Computed values

We ran a learned potential, on a structure that the potential relaxed and DFT didn't on Sc3Al3Ge2B [P-62m, hexagonal] and found that its equilibrium volume V0 from ML force field relaxation only (no DFT relaxation) is 16.09 Å3/atom, its E_f (MLIP energy and geometry, not DFT-relaxed) is -0.523 eV atom⁻¹ and its machine-learned force field energy above the hull of competing phases (MLFF-optimised geometry, not optimised by DFT) is 124 meV per atom.
We ran a learned potential, on a structure that the potential relaxed and DFT didn't on Cu2PdGe [Cmmm, orthorhombic] and found that its equilibrium volume V0 from ML force field relaxation only (no DFT relaxation) is 13.93 Å3/atom, its E_f (MLIP energy and geometry, not DFT-relaxed) is -0.084 eV atom⁻¹ and its machine-learned force field energy above the hull of competing phases (MLFF-optimised geometry, not optimised by DFT) is 168 meV per atom.
We ran a learned potential, on a structure that the potential relaxed and DFT didn't on TcIr2PtBe2 [P4/mmm, tetragonal] and found that its equilibrium volume V0 from ML force field relaxation only (no DFT relaxation) is 11.89 Å3/atom, its E_f (MLIP energy and geometry, not DFT-relaxed) is -0.537 eV atom⁻¹ and its machine-learned force field energy above the hull of competing phases (MLFF-optimised geometry, not optimised by DFT) is 45 meV per atom.
We ran a learned potential, on a structure that the potential relaxed and DFT didn't on Nb3P2Se5 [I-43m, cubic] and found that its equilibrium volume V0 from ML force field relaxation only (no DFT relaxation) is 17.96 Å3/atom, its E_f (MLIP energy and geometry, not DFT-relaxed) is -0.818 eV atom⁻¹ and its machine-learned force field energy above the hull of competing phases (MLFF-optimised geometry, not optimised by DFT) is 32 meV per atom.
When Sr2MgMoN4 [I-4] is calculated with a learned potential, on a structure that the potential relaxed and DFT didn't, the equilibrium volume V0 from ML force field relaxation only (no DFT relaxation) is 15.69 Å3/atom, the E_f (MLIP energy and geometry, not DFT-relaxed) is -0.847 eV atom⁻¹ and the machine-learned force field energy above the hull of competing phases (MLFF-optimised geometry, not optimised by DFT) is 88 meV per atom.
We ran a learned potential, on a structure that the potential relaxed and DFT didn't on Zr2SeS2 [P-1, triclinic] and found that its equilibrium volume V0 from ML force field relaxation only (no DFT relaxation) is 21.20 Å3/atom, its E_f (MLIP energy and geometry, not DFT-relaxed) is -1.708 eV atom⁻¹ and its machine-learned force field energy above the hull of competing phases (MLFF-optimised geometry, not optimised by DFT) is 49 meV per atom.
When Rb3CaLu2F11 [Immm, orthorhombic] is calculated with a learned potential, on a structure that the potential relaxed and DFT didn't, the equilibrium volume V0 from ML force field relaxation only (no DFT relaxation) is 19.18 Å3/atom, the E_f (MLIP energy and geometry, not DFT-relaxed) is -3.874 eV atom⁻¹ and the machine-learned force field energy above the hull of competing phases (MLFF-optimised geometry, not optimised by DFT) is 40 meV per atom.
We ran a learned potential, on a structure that the potential relaxed and DFT didn't on PbLaYO2 [C2/m, monoclinic] and found that its equilibrium volume V0 from ML force field relaxation only (no DFT relaxation) is 21.46 Å3/atom, its E_f (MLIP energy and geometry, not DFT-relaxed) is -2.827 eV atom⁻¹ and its machine-learned force field energy above the hull of competing phases (MLFF-optimised geometry, not optimised by DFT) is 35 meV per atom.
When arsenic (As) [Pm-3m, cubic] is calculated with a learned potential, on a structure that the potential relaxed and DFT didn't, the equilibrium volume V0 from ML force field relaxation only (no DFT relaxation) is 19.45 Å3/atom, the E_f (MLIP energy and geometry, not DFT-relaxed) is 0.123 eV atom⁻¹ and the machine-learned force field energy above the hull of competing phases (MLFF-optimised geometry, not optimised by DFT) is 123 meV per atom. As measured, As (R-3m) has a volume of 21.52 Å³/atom (299 K, diffraction). As measured, As (yellow) has a formation enthalpy of 14.6 kJ/mol, or 0.151 eV/atom (relative to gray arsenic).
We ran a learned potential, on a structure that the potential relaxed and DFT didn't on Ba2Sr2Bi [I4/mmm, tetragonal] and found that its equilibrium volume V0 from ML force field relaxation only (no DFT relaxation) is 49.44 Å3/atom, its E_f (MLIP energy and geometry, not DFT-relaxed) is -0.466 eV atom⁻¹ and its machine-learned force field energy above the hull of competing phases (MLFF-optimised geometry, not optimised by DFT) is 106 meV per atom.
When TaNiBe2 [R-3m] is calculated with a learned potential, on a structure that the potential relaxed and DFT didn't, the equilibrium volume V0 from ML force field relaxation only (no DFT relaxation) is 10.94 Å3/atom, the E_f (MLIP energy and geometry, not DFT-relaxed) is -0.286 eV atom⁻¹ and the machine-learned force field energy above the hull of competing phases (MLFF-optimised geometry, not optimised by DFT) is 89 meV per atom.
When KZr3AsS4 [Pmma, orthorhombic] is calculated with a learned potential, on a structure that the potential relaxed and DFT didn't, the equilibrium volume V0 from ML force field relaxation only (no DFT relaxation) is 24.19 Å3/atom, the E_f (MLIP energy and geometry, not DFT-relaxed) is -1.649 eV atom⁻¹ and the machine-learned force field energy above the hull of competing phases (MLFF-optimised geometry, not optimised by DFT) is 49 meV per atom.